Computed values

With r²SCAN+rVV10, we obtain for GeO8SiSn2 [C2/m, monoclinic] an average electron effective mass of 0.26 m₀.
Calculations on GaLa2Zn [P4/mmm, tetragonal] with PBEsol yield a compression modulus of 54 GPa.
Calculations on Sn4S2SeTe [R3m] with HSE06 (remark: doubtful: it includes the strain energy of another functional's geometry) yield a formation energy of -0.32 eV atom⁻¹.
Calculations on KNa3C4N4 [Fmm2] with r2SCAN yield a directional harmonic mean hole mass ⟨1/mh*⟩⁻¹ of 4.215 m₀ and a maximum zone-centre vibrational frequency of the computational cell of 2151 cm^-1.
With SOGGA, we obtain for BeHg3Te2S2 [Cmm2] a volume of 26.0 Å³ per atom.
Calculations on AuClI2Rb4 [P2/m, monoclinic] with MACE-MPA-0+D3(BJ) (machine-learned potential) yield a formation energy of -1.46 eV atom⁻¹.
With rVV10, we obtain for tetradymite Bi2STe2 (remark: doubtful: the gap is so narrow that the bands may be crossed or inverted) a computed band-gap energy of 0.14 eV. Measurements on it find a band gap of 0.22 eV (polycrystal, from the Seebeck coefficient against temperature).
With MVS, we obtain for TaN2F4 [P-1] (+3% uniaxial strain along [001]) a mean density of states in a window of roughly ±0.2 eV centred on EF of 0.708 states/eV per atom.
Calculations on Cd3MgSSe3 [Pm] with HSE06 yield a computed band-gap energy of 2.01 eV.
Calculations on hcp titanium (-1.2% (10-10) biaxial strain) with GFN1-xTB (tight binding) yield an elastic strain energy of 3.340 meV atom⁻¹ and a direction-averaged in-plane stress σip (positive for tension) of -2.963 GPa.
Calculations on Nb2PtNi [P4/mmm] with r2SCAN yield a cell length a of 3.892 Å, a lattice parameter c of 4.006 Å, a mass per unit volume of 12.03 g/cc and a ⟨dNN⟩ of 2.752 Å.
With SevenNet-0 (machine-learned potential), we obtain for CuSc2O [R3m] a softest optical mode frequency at q = 0 (negative if unstable) of 123.5 cm^-1.